Calculated properties

Stillinger-Weber (force field) run on tetragonal HgTe (space group P42/mnm) finished: atomic volume = 36.3 Å³ per atom [observed: HgTe (F-43m): volume 34.01 Å³/atom (diffraction)]